Computed values

According to DFT-PBEsol, hexagonal GdCl$_{3}$ (+2% strain along the [0001] axis, no transverse cell relaxation) has a maximum site-projected spin moment of 6.792 Bohr magnetons, a strain-induced change in total energy of 1.889 meV per atom and a longitudinal stress in uniaxial tension (+) or compression (−) of 1.480 GPa.

According to DFT-PBE, Hf3V2Ru2In4 [Pbam] has a maximum site-projected spin moment of 0.000 Bohr magnetons.

According to DFT-r2SCAN, FeVO4 [F222] (on the lattice of FeNbO4) has a maximum site-projected spin moment of 3.848 Bohr magnetons. Experimentally, unstrained FeVO4 (P-1) has an ordered moment of 4.51 μB (for Fe, the largest of three sites, along the ellipse's major axis, at 2 K, by neutron diffraction).

At the DFT-HSE06 level, CdCu$_{3}$SnSiO$_{8}$ [#160] ((0001) in-plane biaxial strain of -2%) shows a maximum site-projected spin moment of 0.748 Bohr magnetons.

At the DFT-PBEsol level, GdOF [#166] shows a maximum site-projected spin moment of 6.784 Bohr magnetons.

According to r2SCANh, CaMnF4 [I4/mcm] (+2.4% biaxial strain in the (001) plane) has a maximum site-projected spin moment of 4.236 Bohr magnetons.

At the DFT (LDA) level, ordered MnSe$_{0.75}$Te$_{0.25}$ [#25] (-3.6% strain along the [100] axis, no transverse cell relaxation) shows a maximum site-projected spin moment of 3.797 Bohr magnetons.

According to RPBE+U, H$_{2}$FeSeO$_{5}$ [#15] has a maximum site-projected spin moment of 3.764 Bohr magnetons.

According to BLYP, alpha-VSO$_{5}$ (ferromagnetic order) has a maximum site-projected spin moment of 0.673 Bohr magnetons.

At the PBEsol+D3 level, H$_{12}$CuPbN$_{2}$O$_{6}$ [#2] shows a maximum site-projected spin moment of 0.588 Bohr magnetons.

At the PBE+U level, AgV$_{6}$O$_{15}$F [#38] shows a maximum site-projected spin moment of 0.380 Bohr magnetons.

At the rSCAN level, NaCrP$_{2}$S$_{7}$ [#5] shows a maximum site-projected spin moment of 2.844 Bohr magnetons.

At the LAK level, AgCrO$_{2}$ [#12] ((100) in-plane biaxial strain of -3%) shows a maximum site-projected spin moment of 2.808 Bohr magnetons.

At the DFT-PBEsol level, CdCoF$_{4}$ [#65] (sheared by +1.5% between the [001] and [100] axes) shows a maximum site-projected spin moment of 2.616 Bohr magnetons, a strain-induced change in total energy of 0.512 meV per atom and a σ$_{shear}$ of 0.532 GPa.

At the PW91 level, a sheet of VSe2 (on the lattice of TaSe2) shows a maximum site-projected spin moment of 1.115 Bohr magnetons.

According to DFT-r2SCAN, MgCoF$_{5}$ [#15] has a maximum site-projected spin moment of 3.240 Bohr magnetons.